Computed values

DFT-PBE predicts that zinc-blende ZnSe (-1% equibiaxial strain in (111)) has a cell parameter a of 5.711 Å, a crystal density of 5.150 g/cm^3, a mean NN distance of 2.470 Å, a shortest bond length from Se to its first coordination sphere of 2.470 Å, a distance from selenium to the furthest atom in its first coordination sphere of 2.481 Å and a strain component in the direction normal to (111) of 0.619 %. In the lab, unstrained ZnSe (zinc blende, F-43m) shows a = 5.667 Å (300 K). In the lab, unstrained ZnSe (zincblende, F-43m) shows a density of 5.27 g/cm³.
DFT (LDA) predicts that MoNb₃O₈ (molybdenum niobium oxide) [#8] (under 6 GPa pressure) has a cell parameter a of 12.10 Å, a b lattice parameter of 3.925 Å, a lattice constant c of 6.529 Å, a crystal density of 5.742 g/cm^3, a mean NN distance of 1.904 Å and an average distance from the Nb site to its first coordination shell of 1.957 Å.
DFT-PBEsol gives RuCo₂NiSi₈ (ruthenium cobalt nickel silicide) [#10] (+0.5% equibiaxial strain in (001)) a cell parameter a of 6.681 Å, a b lattice parameter of 3.820 Å, a lattice constant c of 6.623 Å, a crystal density of 5.259 g/cm^3, a mean NN distance of 2.309 Å and a shortest bond length from Co to its first coordination sphere of 2.267 Å.
DFT-PBE predicts that the Hf-Mg-Zn compound HfMgZn₄ [#51] (-0.75% equibiaxial strain in (001)) has a cell parameter a of 5.219 Å, a b lattice parameter of 5.147 Å, a lattice constant c of 7.334 Å, a crystal density of 7.828 g/cm^3, a mean NN distance of 2.704 Å and a shortest bond length from Hf to its first coordination sphere of 2.974 Å.
DFT-PBEsol predicts that Mo3CrN4 [P-3m1] (+1.6% uniaxial strain along [1-100]) has a cell parameter a of 2.829 Å, a lattice constant c of 10.96 Å, a crystal density of 8.740 g/cm^3, a mean NN distance of 2.109 Å, a shortest bond length from N to its first coordination sphere of 2.032 Å and a distance from nitrogen to the furthest atom in its first coordination sphere of 2.160 Å.
DFT-PBE predicts that YIn2Ga9N12 [P1] has a cell parameter a of 6.323 Å, a b lattice parameter of 6.677 Å, a lattice constant c of 8.539 Å, a crystal density of 5.957 g/cm^3, a mean NN distance of 1.986 Å and a shortest bond length from In to its first coordination sphere of 2.106 Å.
DFT-PBE gives AlAsO4 [I-4] a cell parameter a of 5.177 Å, a lattice constant c of 7.634 Å, a crystal density of 2.693 g/cm^3 and a mean NN distance of 1.715 Å. In the lab, AlAsO4 (trigonal, P3121) shows a density of 3.25 g/cm³ (298 K).
DFT-PBEsol predicts that Al2PAs [R3m] (+1% biaxial strain in the (0001) plane) has a cell parameter a of 3.981 Å, a lattice constant c of 19.21 Å, a crystal density of 3.020 g/cm^3, a mean NN distance of 2.401 Å, a shortest bond length from P to its first coordination sphere of 2.372 Å and a distance from phosphorus to the furthest atom in its first coordination sphere of 2.412 Å.
PBE+D3(BJ) gives FeZnAsCl [Cm] (+2.4% biaxial strain in the (001) plane) a cell parameter a of 14.20 Å, a b lattice parameter of 4.132 Å, a lattice constant c of 7.068 Å, a crystal density of 4.292 g/cm^3, a mean NN distance of 2.401 Å and a shortest bond length from Cl to its first coordination sphere of 2.444 Å.
DFT-PBEsol gives InGa₃Al₂N₆ (indium gallium aluminum nitride) [#146] (-1.5% equibiaxial strain in (0001)) a cell parameter a of 5.489 Å, a lattice constant c of 15.73 Å, a crystal density of 5.607 g/cm^3, a mean NN distance of 1.916 Å, a shortest bond length from Ga to its first coordination sphere of 1.922 Å and a distance from gallium to the furthest atom in its first coordination sphere of 1.968 Å.
DFT-PBEsol gives BaCo₂As₂ (barium cobalt arsenide) [#139] (+3% equibiaxial strain in (001)) a cell parameter a of 3.936 Å, a lattice constant c of 12.27 Å, a crystal density of 7.075 g/cm^3, a mean NN distance of 2.513 Å, a shortest bond length from Co to its first coordination sphere of 2.303 Å and a distance from cobalt to the furthest atom in its first coordination sphere of 2.303 Å. Measurements on unstrained BaCo2As2 (ThCr2Si2-type body-centered tetragonal, I4/mmm) find a = 3.954, c = 12.641 Å (300 K, powder XRD).
DFT-PBE predicts that Ba₂LaNbS₆ (barium lanthanum niobium sulfide) [#12] (+0.8% equibiaxial strain in (001)) has a cell parameter a of 12.53 Å, a b lattice parameter of 7.281 Å, a lattice constant c of 7.395 Å, a crystal density of 4.200 g/cm^3, a mean NN distance of 2.644 Å and a shortest bond length from S to its first coordination sphere of 2.463 Å.
DFT-PBEsol gives NaLaFeTaO6 [F-43m] a cell parameter a of 7.678 Å, a crystal density of 7.261 g/cm^3 and a mean NN distance of 2.053 Å.
DFT-r2SCAN predicts that MgLaLuO4 [I4mm] has a cell parameter a of 3.815 Å, a lattice constant c of 12.07 Å, a crystal density of 7.602 g/cm^3 and a mean NN distance of 2.054 Å.
DFT-PBE predicts that PrFeGe₄ (praseodymium iron germanide) [#51] has a cell parameter a of 7.481 Å, a b lattice parameter of 3.975 Å and a lattice constant c of 7.580 Å.
DFT-PBE gives Hf3ZrN4 [I4/mmm] a cell parameter a of 4.557 Å, a lattice constant c of 9.107 Å, a crystal density of 11.99 g/cm^3, a mean NN distance of 2.264 Å, a shortest bond length from N to its first coordination sphere of 2.243 Å and a distance from nitrogen to the furthest atom in its first coordination sphere of 2.311 Å.
DFT-PBEsol predicts that AuCuSn2 [P-3m1] (+2% biaxial strain in the (0001) plane) has a cell parameter a of 4.315 Å, a lattice constant c of 15.59 Å, a crystal density of 9.865 g/cm^3, a mean NN distance of 2.665 Å, a shortest bond length from Au to its first coordination sphere of 2.579 Å and a distance from gold to the furthest atom in its first coordination sphere of 2.861 Å.
DFT-PBEsol gives GaAl₂AsSb₂ [#44] (under 3 GPa pressure) a cell parameter a of 4.179 Å, a b lattice parameter of 12.52 Å, a lattice constant c of 5.892 Å, a crystal density of 4.762 g/cm^3, a mean NN distance of 2.493 Å and a shortest bond length from As to its first coordination sphere of 2.426 Å.
DFT-r2SCAN predicts that ordered W₀.₅Mo₀.₅N [#25] ([100] axis strained uniaxially by -0.75%) has a cell parameter a of 2.839 Å, a b lattice parameter of 2.878 Å, a lattice constant c of 4.973 Å, a crystal density of 12.58 g/cm^3, a mean NN distance of 2.170 Å and a shortest bond length from W to its first coordination sphere of 2.156 Å.
DFT-PBEsol gives Sn₂GeSiO₈ [#65] ([010] axis strained uniaxially by -0.75%) a cell parameter a of 6.357 Å, a b lattice parameter of 6.443 Å, a lattice constant c of 6.033 Å, a crystal density of 6.264 g/cm^3, a mean NN distance of 1.863 Å and a shortest bond length from Sn to its first coordination sphere of 2.028 Å.
r2SCAN+rVV10 predicts that GaBNP [P3m1] (at 2 GPa) has a cell parameter a of 2.565 Å, a lattice constant c of 8.892 Å, a crystal density of 4.114 g/cm^3, a mean NN distance of 2.023 Å, a shortest bond length from Ga to its first coordination sphere of 2.565 Å and a distance from gallium to the furthest atom in its first coordination sphere of 2.742 Å.
DFT-r2SCAN gives ThOs₂B₂ (thorium osmium boride) [#70] (+1% equibiaxial strain in (010)) a cell parameter a of 6.660 Å, a b lattice parameter of 9.008 Å, a lattice constant c of 10.23 Å, a crystal density of 13.72 g/cm^3, a mean NN distance of 2.260 Å and a shortest bond length from B to its first coordination sphere of 2.111 Å.
DFT-PBE predicts that NaCrN₂ (sodium chromium nitride) [#122] (-0.8% equibiaxial strain in (001)) has a cell parameter a of 5.078 Å, a lattice constant c of 8.336 Å, a crystal density of 3.183 g/cm^3, a mean NN distance of 1.953 Å, a shortest bond length from Cr to its first coordination sphere of 1.776 Å and a distance from chromium to the furthest atom in its first coordination sphere of 1.776 Å.
PBE+U predicts that Tl₂CoSiO₄ [#7] has a cell parameter a of 5.442 Å, a b lattice parameter of 5.783 Å, a lattice constant c of 9.649 Å and a lattice parameter β (conventional cell) of 123.4 deg.
DFT-PBE predicts that Ti3TlN [Pm-3m] has a cell parameter a of 4.212 Å, a crystal density of 8.046 g/cm^3 and a mean NN distance of 2.280 Å. Experimentally, it has a = 4.191 Å (perovskite).
DFT-PBE predicts that ordered AlP₀.₅Sb₀.₅ [#160] (under 1 GPa pressure) has a cell parameter a of 4.117 Å, a lattice constant c of 20.29 Å, a crystal density of 3.457 g/cm^3, a mean NN distance of 2.456 Å, a shortest bond length from Sb to its first coordination sphere of 2.595 Å and a distance from antimony to the furthest atom in its first coordination sphere of 2.662 Å.
PBE+U gives Fe₃PO₄F₃ [#146] a cell parameter a of 12.66 Å and a lattice constant c of 4.156 Å.
DFT-PBEsol gives NaMg4Sc [F-43m] (-1.2% uniaxial strain along [111]) a cell parameter a of 8.376 Å, a crystal density of 1.867 g/cm^3, a mean NN distance of 3.102 Å, a shortest bond length from Sc to its first coordination sphere of 3.448 Å, a distance from scandium to the furthest atom in its first coordination sphere of 3.638 Å and an average strain perpendicular to the loading direction of 0.197 %.
rev-vdW-DF2 predicts that PbSnCl4 [C2/m] has a cell parameter a of 10.76 Å, a b lattice parameter of 4.433 Å, a lattice constant c of 7.679 Å, a crystal density of 4.367 g/cm^3, a mean NN distance of 2.897 Å and a lattice parameter β (conventional cell) of 103.8 deg.
DFT-PBEsol gives zirconium germanate [#115] (under 3 GPa pressure) a cell parameter a of 3.420 Å, a lattice constant c of 5.318 Å, a crystal density of 6.081 g/cm^3, a mean NN distance of 1.946 Å, a shortest bond length from Ge to its first coordination sphere of 1.914 Å and a distance from germanium to the furthest atom in its first coordination sphere of 1.914 Å.
DFT-r2SCAN gives stage-1 rubidium graphite ([010] axis strained uniaxially by -0.75%) a cell parameter a of 4.962 Å, a b lattice parameter of 8.520 Å, a lattice constant c of 22.58 Å, a crystal density of 2.526 g/cm^3, a mean NN distance of 1.614 Å and a shortest bond length from Rb to its first coordination sphere of 3.160 Å. When RbC8 (Fddd) is measured, a = 4.95, c = 22.78 Å (on the paper's own axes).
DFT-PBE predicts that Pr₆Ni₆P₁₇ (praseodymium nickel phosphide) [#217] has a cell parameter a of 10.13 Å.